Compound  Space group  Case  Method  Remark  Result  observed
Ni$_{4}$TaW$_{3}$O$_{16}$  #3  neutral O vacancy defect (VO)  DFT-r2SCAN  -  total magnetic moment difference (cell with one vacancy minus perfect cell) 1.8 μ_B  -
ordered CaHg$_{1.5}$Cd$_{0.5}$O$_{3}$  #12  -  DFT-r2SCAN  -  rigidity modulus 15 GPa; Young's modulus 42 GPa  -
Zn11Fe6Ti6O32  R32  -  r2SCAN+U  -  heat of formation -2.23 eV/atom  -
Ga2O3  Pnma  -  DFT-r2SCAN  -  D$_{calc}$ 5.94 g/cc; decomposition energy (negative if stable) -128 meV atom⁻¹; cohesive energy E$_{c}$ 4.93 eV/atom  Ga2O3 (C2/m): cohesive energy 4.94 eV per atom (heats of formation); Ga2O3 (hexagonal): density 6440 kg/m³
Na$_{2}$BiSbO$_{6}$  #34  -  DFT-r2SCAN  -  D$_{calc}$ 5.98 g/cc; decomposition energy (negative if stable) 24 meV atom⁻¹; cohesive energy E$_{c}$ 3.91 eV/atom  -
molybdomenite (PbSeO$_{3}$)  -  -  an optimally tuned hybrid (PBE-based)  -  tuned short-range Hartree–Fock exchange fraction 23.1 %; spread of the Wannier function used for tuning 1.13 Å²  -
Ti2Nb3S4  C2/m  -  DFT-PBEsol  -  net magnetic moment μ 0.00 Bohr magnetons per atom  -
LiMoO$_{3}$  #2  -  r2SCAN+rVV10  -  rigidity modulus 43 GPa; Young's modulus 113 GPa  -
orthorhombic B₁₂C₂Zn  Imma, No. 74  (101) slab  DFT-r2SCAN  -  valence band maximum below the vacuum level 4.85 eV  -
ZrTe  #166  -  DFT-r2SCAN  -  cell volume per atom 26.2 A^3/atom  ZrTe (P-6m2): volume 23.68 Å³/atom (diffraction)
ZnTa$_{2}$O$_{6}$  #60  -  DFT-r2SCAN  -  rigidity modulus 74 GPa; Young's modulus 193 GPa  -
BaMgH$_{3}$Br  #62  -  r2SCAN0  -  computed direct band gap 5.41 eV; D$_{calc}$ 3.78 g/cc; decomposition energy (negative if stable) 61 meV atom⁻¹  -
Hf$_{2}$Bi$_{2}$N  #164  -  DFT-r2SCAN  with spin-orbit coupling  decomposition energy (negative if stable) 58 meV atom⁻¹  -
AlSi$_{2}$B$_{4}$O$_{5}$N$_{4}$(OH)  #1  -  G₀W₀@r2SCAN, before the exciton  -  computed E$_{g}$ (G0W0, no excitonic correction) 6.22 eV  -
Ba$_{2}$LaO$_{3}$  #71  -  r2SCAN+rVV10  -  degree of elongation of the equilibrium particle shape 1.08; flatness of the equilibrium crystal habit 1.05; surface area fraction of the dominant form on the equilibrium crystal shape 29 %; average surface energy of the equilibrium crystal shape 0.65 J m⁻²; formation energy of a 5 nm nanoparticle -2.839 eV/atom; particle sphericity from the Wulff construction 0.91  -
Co$_{3}$Ni$_{2}$BeGe$_{3}$  #193  (10-10) surface  PET-MAD, on structures that it relaxed and DFT didn't  on (10−10), next to Co and Ni  dissociative adsorption energy of H$_{2}$ with fragments on neighboring sites, relaxed and evaluated with a machine-learned potential -0.05 eV  -